Computed values

HSE06 hybrid DFT run on Ca3IrSn3 (space group C2/m), (001) surface, 14.3 Å film finished: computed energy band gap = 0.00 eV
HSE06 hybrid DFT run on MoWP₂O₈F₂ (space group P1̄) finished: computed energy band gap = 0.00 eV
HSE06@PBE run on Cd₆S₅Te(100) slab (space group C2), 18.9 Å film finished: computed energy band gap = 1.90 eV
HSE06 hybrid DFT run on PdAuSnSb, (112̄0)-oriented slab, about 8 Å thick, with Si for the outermost Sn finished: computed energy band gap = 0.00 eV
HSEsol run on La3V2N6 (space group I4/mmm), (101) surface, 11.4 Å film finished: computed energy band gap = 0.00 eV
DFT (PBEsol) run on SrAg₂Zn (space group R3̄m) finished: computed energy band gap = 0.00 eV
HSE12+SOC run on Al₂AsBi(110) slab (space group I4̄2d), 4.3 Å film finished: computed energy band gap = 2.16 eV
r2SCAN+D3(BJ)-ATM run on In₄AlPAs₄ (space group I4̄m2) finished: computed energy band gap = 0.74 eV
DFT (PBEsol) run on CsNiI₃ (space group P6₃/mmc) (remark: not the ground state) finished: computed energy band gap = 0.18 eV [measured: optical gap 1.47 eV (powder, diffuse reflectance)]
SCAN+rVV10 run on Tl₂ZnSnS₄ (space group C2) finished: computed energy band gap = 2.20 eV
HISS run on InGa₃N₃As(010) slab (space group Cm), 5.2 Å film finished: computed energy band gap = 1.78 eV
HSE12s run on LaRhAsF (space group P4/nmm) finished: computed energy band gap = 0.00 eV
HSE06+D3(BJ) run on SbAs₅S₃Se₆ (space group Cm) finished: computed energy band gap = 0.85 eV
HISS run on Sc₅As₄S (space group I4/m) finished: computed energy band gap = 0.00 eV
HSE06 hybrid DFT run on Sr₈Ag(100) slab (space group I4/mmm), 20.5 Å film finished: computed energy band gap = 0.00 eV
HISS run on FeCoSi(010) slab (space group Pnma), 7.4 Å film finished: computed energy band gap = 0.00 eV